At the HSEsol level, ordered GaP0.5As0.5 (space group P2_1/m) shows a calculated band gap Eg of 1.03 eV. As measured, GaP0.5As0.5 (alloy, F-43m) has a band gap of 2.0 eV (300 K).
According to vdW-DF3-opt2, an ultrathin sheet of CoSBr (space group C2/m) (2 layers) has a calculated band gap Eg of 0.61 eV.
According to PBEsol, a substitutional O impurity at the N site (O_N) in FeCo2InN (space group P4/mmm) (1 in 6) has an a-axis length of 3.809 angstrom, a c of 3.812 angstrom, a mean dopant-site bond length (CN = 6) of 1.951 angstrom and a change in cell volume per atom of 0.784 %.
At the r2SCAN level, Nb3V3GeSi2 (space group P-62m) shows a mass per unit volume of 6.833 g/cc, a mean NN distance of 2.546 angstrom, an a-axis length of 6.756 angstrom, a c of 3.444 angstrom and an average distance from V to its 12 nearest neighbors of 2.802 angstrom.
According to r2SCAN, a (11-20)-oriented surface of Fe3Co2Ni2 (space group R3m) (6.2 Å film) has a mean NN distance of 2.373 angstrom, a slab thickness d between the centres of the outermost atoms of 5.162 angstrom and a minimum distance between any two atoms of 2.269 angstrom.
At the Stillinger-Weber (force field) level, Hg4Zn6SeSTe8 (space group Cm) shows a shear modulus (VRH average) of 18.58 GPa, a Young's modulus (Voigt–Reuss–Hill average) of 49.65 GPa, a highest phonon frequency at q = 0 for the cell used in the calculation of 391.0 cm^-1, a ΔE_mix vs. R3m Hg2Zn3SeTe4 and R3m Hg2Zn3STe4 of -0.245 meV atom⁻¹, an isotropic Poisson ratio (VRH) of 0.337 and a polycrystalline longitudinal sound velocity of 3.362 km/s.
At the PBEsol level, HfPdCuSi2 (space group I-4m2) shows an elastic tensor component C33 of 281.3 GPa, an elastic tensor component C44 of 82.59 GPa, an isotropic Poisson ratio (VRH) of 0.323, a polycrystalline longitudinal sound velocity of 5.384 km/s, a speed of sound (shear waves, polycrystal) of 2.751 km/s and a θD from elastic constants of 375.4 K.
According to sX-LDA, Sr2CdO3 (space group Immm) (remark: doubtful) has a harmonic average of the effective mass of holes over crystal directions of 1.191 mₑ.
At the r2SCAN level, ordered PbS0.25Te0.75 (space group P4/mmm) shows a mean atomic volume of 33.0 Å3/atom.
At the PBEsol level, ZrAuGe2 (space group P4/nmm) shows a formation energy of -0.51 eV per atom.
According to PBEsol, the neutral N vacancy (V_N) (site 7 of 7) in Zr3Nb4N7 (space group Cm) (42-atom cell) (remark: doubtful: the cell isn't fully relaxed) has an average DOS within approximately ±0.4 eV of the Fermi level of 0.345 states/eV per atom.
According to r2SCAN, Zr4IrPt7Ag4 (space group C2/m) (close pair) has an average DOS within approximately ±0.4 eV of the Fermi level of 0.361 states/eV per atom.
At the GAM level, a (001)-oriented surface of TiGe (space group Cmcm) (5.5 Å film) (remark: doubtful: it includes the strain energy of another functional's geometry) shows a surface energy of 1.51 J/m^2.
At the r2SCAN level, a (110)-oriented surface of TaFe4Al3 (space group P4/mmm) (6.2 Å film) shows a net magnetic moment μ of 0.97 μB/atom.
According to r2SCAN+rVV10, Pb substituting for Sn in Fe2CoSn (space group F-43m) (1 in 8) has an average DOS within approximately ±0.4 eV of the Fermi level of 0.700 states/eV per atom, a spin polarization near EF of -50.87 %, a total magnetic moment per cell of 51.27 Bohr magnetons and a largest single-site spin moment (m_max) of 2.958 Bohr magnetons.
According to PET-OMAD-S (machine-learned potential), the (110) surface of Rh5Cu (space group C2/m) (10.2 Å film) has a surface energy of 2.62 J/m^2.
At the MACE-MPA-0 (machine-learned potential) level, TaNbRh6Co6Al2 (space group Imm2) shows a compression modulus of 209 GPa.
According to PBEsol, a neutral Si-on-Zn antisite (4-fold site) in Ba3Zn4Si4 (space group Immm) (33-atom cell) has an average DOS within approximately ±0.4 eV of the Fermi level of 0.391 states/eV per atom.
According to r2SCAN, Sr2MoAgO6 (space group C2/m) has a calculated band gap Eg of 0.00 eV.
According to HISS+SOC, a (110)-oriented surface of In3P2Sb (space group Cmc2_1) (12.7 Å film) has an ionization energy of 5.52 eV.
At the PBEsol level, a (001)-oriented surface of Ba5Sb4 (space group Cmce) (9.0 Å film) shows a surface energy of 0.43 J/m^2.
At the r2SCAN level, MgZn2NiO4 (space group Cmmm) shows an electron effective mass of 0.27 mₑ.
At the LDA level, the neutral Ge vacancy (V_Ge) in La2GeMoO8 (space group I-4) (48-atom cell, from the pure elements) (remark: doubtful: it includes the strain energy of another functional's geometry) shows an energy of formation of 12.00 eV.
At the HSE12 level, a film with its surfaces parallel to the (001) planes of ZnWO4 (about 8 Å thick ({101} on the underlying tetragonal axes)) shows a calculated direct band gap of 4.035 eV.
According to SevenNet-0 (machine-learned potential), a (11-20)-oriented surface of BaVAsO6 (space group P312) (7.5 Å film) has a surface energy of 0.41 J/m^2.
At the r2SCAN+rVV10 level, a substitutional Cl impurity at the F site (Cl_F) in SrY2F8 (space group P4/mmm) (1 in 24) shows a substitution energy of 2.45 eV.
According to HSE06, La4BiAsSe2 (space group P2/m) has a compression modulus of 66 GPa.
At the PBEsol level, SrCaAu2Ga2 (space group C2/m) shows an average DOS within approximately ±0.4 eV of the Fermi level of 0.538 states/eV per atom.
At the r2SCAN+D3(BJ)-ATM level, a substitutional As impurity at the Ag site (As_Ag) in AgInSe2 (space group R-3m) (1 in 13) shows a substitution energy of 0.55 eV.
At the LDA level, the (001) surface of Co4InS8 (space group F-43m) (14.4 Å film) (remark: doubtful: it includes the strain energy of another functional's geometry) shows a surface energy of 0.46 J/m^2.
At the r2SCAN+SOC level, the neutral Zn vacancy (V_Zn) (site 3 of 3) in Rh3Zn2Al (space group Cmmm) (36-atom cell, from the pure elements) (remark: doubtful: it includes the strain energy of another functional's geometry) shows an energy of formation of 2.89 eV.
At the HSE12 level, a (11-20) film of Li2TlAsI6 (about 11 Å thick (on the ordered crystal's own axes)) shows an electron affinity (EA) of 4.09 eV.